AlMo4S8 (F-43m): theory against experiment

Volume: experiment: 17.65 Å³/atom (diffraction) | calculated: GGA-PBE 18.11 Å³/atom; GGA-PBEsol 17.35 Å³/atom; AM05 17.4 Å³/atom; MACE-MPA-0 (machine-learned potential) 18.13 Å³/atom; PET-OMat-S (machine-learned potential) 18.08 Å³/atom; SevenNet-l3i5 (machine-learned potential) 18.19 Å³/atom; r2SCAN meta-GGA 18.03 Å³/atom
Lattice constant a: experiment: 9.729 Å (300 K, X-ray powder diffraction) | calculated: r2SCAN meta-GGA 9.778 Å; GGA-PBEsol 9.662 Å